First-principles data

| formula | symmetry | case | experiment | functional | remark | result |
|---|---|---|---|---|---|---|
| cubic TiRu2Ge | Fm-3m | - | - | TM | - | calculated electronic band gap 0.0 eV |
| tetragonal CoNiTe2O2 | P4mm | +2.4% isotropic strain within the (001) plane | - | r2SCAN | doubtful: the cells may be in different spin or electronic states, so their differences needn't come from the stated change; without LO-TO splitting | maximum zone-center phonon frequency (no LO-TO splitting) 548 cm⁻¹ |
| rhombohedral CdHfN2 | R-3m | +0.8% isotropic strain within the (0001) plane | - | SCAN+rVV10 | - | energy relative to the unstrained structure 2.099 meV/atom; average in-plane normal stress (+ tensile, − compressive) 3.584 GPa |
| trigonal Cd5ZnS4Te2 | P3m1 | - | - | PET-OMat-S (machine-learned potential) | - | Hill shear modulus 15.42 GPa; isotropic Young's modulus in the Voigt–Reuss–Hill (VRH) scheme 41.58 GPa; elastic stiffness constant C11 62.91 GPa; elastic stiffness constant C12 35.41 GPa; elastic stiffness constant C13 33.80 GPa; elastic stiffness constant C33 82.30 GPa |
| tetragonal Sc3CdGa2 | P4/mmm | - | - | rVV10 | doubtful: it includes the strain energy of another functional's geometry | enthalpy of formation -0.5 eV/atom |
| trigonal MgMn2P2 | P-3m1 | - | - | HSEsol | doubtful | Hill shear modulus 29.26 GPa; isotropic Young's modulus in the Voigt–Reuss–Hill (VRH) scheme 77.08 GPa; elastic stiffness constant C11 120.7 GPa; elastic stiffness constant C12 62.59 GPa; elastic stiffness constant C13 40.04 GPa; elastic stiffness constant C33 110.7 GPa |
| orthorhombic HgI2 | Cmc21 | 0.5 GPa | HgI2 (β, Cmc21) at ambient pressure: band gap = 2.39 eV | M11-L | - | calculated electronic band gap 3.0 eV |
| tetragonal Pd3Au | I4/mmm | - | - | r2SCAN | - | atomic volume 16 Å³ per atom |
| tetragonal Zr2N | P42/mnm | - | - | HSE06 | - | mean density of states in a window of roughly ±0.4 eV centred on E_F 0.355 states/eV per atom |
| tetragonal AgCuCdSiS4 | I-4 | - | - | PET-MAD-S 1.6+D3(BJ) (machine-learned potential) | - | enthalpy of formation -0.7 eV/atom |
| Cs2SrSn2Se4 | C2/m | - | - | PBEsol | - | bulk elastic modulus 22 GPa |
| monoclinic In2AlGaS4 | Cm | +0.5% isotropic strain within the (010) plane | - | HSE06 | - | calculated minimum direct energy gap 2.107 eV |
| rhombohedral Cd3HgS2Te2 | R3m | - | - | HSE12 | - | calculated minimum direct energy gap 0.752 eV |
| beta-As2Te3 | R-3m | - | - | r2SCAN+D3(BJ) | - | minimum optical phonon frequency ω_min at the Γ point (imaginary modes negative) 16.78 cm⁻¹ |
| gamma-InSe | R3m | ε = -3% along [1-100], all other strain components zero | - | HSE06+D3 | - | minimum optical phonon frequency ω_min at the Γ point (imaginary modes negative) 40.26 cm⁻¹ |
| rhombohedral Pd4Cu3 | R3 | - | - | r2SCAN | - | mean density of states in a window of roughly ±0.2 eV centred on E_F 0.728 states/eV per atom |
| HfRu2P2 | I4/mmm | - | - | LAK | - | mean density of states in a window of roughly ±0.2 eV centred on E_F 0.315 states/eV per atom |
| tetragonal NbSiAs | P4/nmm | - | - | PBEsol | - | mean density of states in a window of roughly ±0.2 eV centred on E_F 0.197 states/eV per atom; direction-averaged Drude plasma frequency 2.025 eV; bare in-plane plasma frequency ω_p,ab 2.101 eV; orientationally averaged ρλ figure of merit 50.43 10⁻¹⁶ Ω m²; in-plane ρ_0 × λ (⊥ c) 45.90 10⁻¹⁶ Ω m² |
| rutile SnO2 | P42/mnm | - | volume = 11.92 Å³/atom (diffraction) | SOGGA | - | atomic volume 12 Å³ per atom |
| cubic Rh2ZnAl | Fm-3m | ε_[001] = -1%, uniaxial | - | SOGGA11 | - | mean density of states in a window of roughly ±0.2 eV centred on E_F 0.293 states/eV per atom; mean Fermi velocity ⟨v_F⟩ 7.474 10⁵ m/s; energy relative to the unstrained structure 1.051 meV/atom; uniaxial stress (+ tensile, − compressive) -1.995 GPa |
| Sc3AlN4 | Pm-3m | at 2 GPa | - | HSE06 | - | atomic volume 11 Å³ per atom |
| tetragonal NbMoCu2Al4 | P-4m2 | - | - | MS-PBEl | - | atomic volume 15 Å³ per atom |
| Zr2CS MAX phase | P63/mmc | +3% biaxial (10-10) strain at constant perpendicular cell length | - | r2SCAN | - | mean density of states in a window of roughly ±0.2 eV centred on E_F 0.217 states/eV per atom; energy relative to the unstrained structure 34.22 meV/atom; average in-plane normal stress (+ tensile, − compressive) 10.98 GPa |
| monoclinic Zr4TiV3As4 | C2/m | - | - | r2SCAN | - | mass per unit volume 7.097 g/cc; mean nearest-neighbour (NN) spacing 2.655 Å; a 5.301 Å; length of lattice vector b 14.41 Å; c-axis lattice parameter 5.300 Å; lattice angle β of the conventional cell 90.35 ° |
| hexagonal CaNiCu4 | P-6m2 | - | - | optPBE-vdW | - | atomic volume 15 Å³ per atom |
| orthorhombic AlInGa2As3Sb | Amm2 | +1.5% isotropic strain within the (001) plane | - | HSE06 | - | atomic volume 26 Å³ per atom |
| trigonal Cd3Mn3S2Se4 | P-3m1 | - | - | LDA | not the ground state | mean density of states in a window of roughly ±0.4 eV centred on E_F 0.313 states/eV per atom; spin polarization near the Fermi level 4.58 %; highest spin magnetic moment among all atomic sites 4.510 μ_B |
| rhombohedral CaCu4Sb2 | R-3m | - | - | r2SCAN | - | atomic volume 18 Å³ per atom |
| tetragonal InGaAl2N4 | P-42m | +0.8% isotropic strain within the (110) plane | - | PET-OMat-S (machine-learned potential) | - | energy relative to the unstrained structure 1.719 meV/atom; average in-plane normal stress (+ tensile, − compressive) 2.810 GPa |
| orthorhombic ZrVN2 | Pmma | constrained to the ZrTiN2 lattice | - | HSE06 | - | magnetization M 0.3 μB per atom |
| tetragonal Na2AgPO4 | I-42m | - | - | PBEsol | without LO-TO splitting | maximum zone-center phonon frequency (no LO-TO splitting) 972 cm⁻¹ |
| trigonal SrCu2F6 | P-31m | constrained to the SrNi2F6 lattice | - | r2SCAN | - | mean nearest-neighbour (NN) spacing 2.052 Å; mean bond length between the Cu site and its 6 nearest neighbours 2.003 Å |